We ran GFN1-xTB (tight binding) on GeSi$_{5}$ (space group C222) (biaxial ε$_{∥}$ = -1.5%, (001) plane) and found that its volume is 22.0 Å³ per atom. When GeSe (space group P63/mmc) is calculated with PET-OMat-S (machine-learned potential), the volume is 23.4 Å³ per atom. As measured, GeSe (Pnma) has a volume of 22.91 Å³/atom (diffraction). We ran r2SCAN on MgZnSSe (space group R3m) and found that its volume is 22.7 Å³ per atom. When Au$_{2}$In$_{2}$Sb (space group P$\bar{3}$m1) (biaxial ε$_{∥}$ = +2%, (0001) plane) is calculated with SevenNet-0 (machine-learned potential), the volume is 25.1 Å³ per atom. When NiAgF$_{4}$ (space group Cmmm) is calculated with HSE06 (remark: doubtful: the cells may be in different spin or electronic states, so their differences needn't come from the stated change), the volume is 13.5 Å³ per atom. When Ir4Rh5Ni (space group P4/mmm) is calculated with r2SCAN, the volume is 13.7 Å³ per atom. We ran r2SCAN on Sn$_{3}$Pb$_{3}$STe$_{5}$ (space group Cm) (biaxial ε$_{∥}$ = -1.6%, (001) plane) and found that its volume is 32.2 Å³ per atom. When Al$_{6}$Te$_{7}$Se (space group Pm) is calculated with rev-vdW-DF2, the volume is 26.5 Å³ per atom. We ran PBEsol on V$_{6}$MnRu (space group P4/mmm) and found that its volume is 12.5 Å³ per atom. When HfZrSeO$_{5}$ (space group Pm) is calculated with HSE06+D3, the volume is 13.4 Å³ per atom. We ran HSE06 on Ta3WTi2C6 (space group P-3m1) (+0.5% uniaxial strain along [11-20]) and found that its volume is 10.6 Å³ per atom. We ran PBEsol on ZrMoN$_{2}$ (space group P$\bar{6}$) and found that its volume is 11.5 Å³ per atom. When Fe$_{2}$Pd$_{3}$Pt$_{2}$Ni (space group Amm2) (-3% uniaxial deformation along [010]) is calculated with SOGGA, the volume is 13.2 Å³ per atom. We ran r2SCAN on Ag$_{15}$P$_{4}$S$_{16}$Cl$_{3}$ (space group I$\bar{4}$3d) (biaxial ε$_{∥}$ = +1.5%, (110) plane) (remark: doubtful: the cells may differ in a second way, such as a distortion that only some of them made, so their differences needn't come from the stated change) and found that its volume is 21.8 Å³ per atom. Measurements on unstrained Ag15P4S16Cl3 (I-43d) find a volume of 21.49 Å³/atom (diffraction). We ran r2SCAN on Ti4Ru5Al (space group P4/mmm) (+1.2% uniaxial strain along [100]) and found that its volume is 14.3 Å³ per atom. When CeSn (space group P63/mmc) is calculated with HSE06, the volume is 32.1 Å³ per atom. We ran MEAM (force field) on CoPd (space group Pmma) (biaxial ε$_{∥}$ = -3%, (001) plane) and found that its volume is 12.3 Å³ per atom. When Cu3Au-type PtNi$_{3}$ is calculated with optPBE-vdW, the volume is 12.3 Å³ per atom. We ran LDA on B11 TiAu (space group P4/nmm) (-1% biaxial strain in the (001) plane) and found that its volume is 15.9 Å³ per atom. In experiments on unstrained TiAu (Pm-3m), the volume is 17.23 Å³/atom (diffraction). We ran r2SCAN on Ta2GaC MAX phase (space group P63/mmc) and found that its volume is 14.2 Å³ per atom. We ran PBEsol on Cs$_{4}$Ca$_{4}$AsPSb$_{2}$ (space group Ama2) and found that its volume is 38.4 Å³ per atom. We ran PET-OMat-S (machine-learned potential) on Rh$_{3}$NiGa$_{2}$ (space group P$\bar{3}$m1) and found that its volume is 13.5 Å³ per atom. We ran PBEsol on paramelaconite (Cu$_{4}$O$_{3}$) (remark: doubtful) and found that its volume is 11.7 Å³ per atom. When it is measured, the volume is 12.09 Å³/atom (diffraction). When Cr$_{3}$Pd (space group Pm$\bar{3}$n) is calculated with HISS, the volume is 11.9 Å³ per atom. When Ta2Ru3IrCo2 (space group Pmm2) is calculated with r2SCAN, the volume is 13.7 Å³ per atom. We ran PBEsol on Nb$_{2}$MoWS$_{10}$ (space group P$\bar{4}$m2) and found that its volume is 24.3 Å³ per atom. We ran SevenNet-0 (machine-learned potential) on Pb$_{2}$ZnSTe$_{2}$ (space group I4/mmm) and found that its volume is 32.0 Å³ per atom. We ran PBEsol on Ta5Pt (space group C2/m) and found that its volume is 17.1 Å³ per atom. When In$_{6}$AsSb$_{5}$ (space group Pmm2) is calculated with PET-OMAD-S (machine-learned potential), the volume is 33.5 Å³ per atom. When Ga6AlN3As4 (space group R3m) is calculated with PBEsol, the volume is 17.5 Å³ per atom. When Fe$_{5}$Co$_{3}$PtNi (space group P4mm) (-1.5% uniaxial deformation along [110]) is calculated with MACE-MPA-0 (machine-learned potential) (remark: doubtful: it relaxed to a cell whose proportions differ from the given one's by over 8%), the volume is 12.2 Å³ per atom. When Ta$_{6}$Mo (space group I4/mmm) is calculated with r2SCAN, the volume is 17.7 Å³ per atom.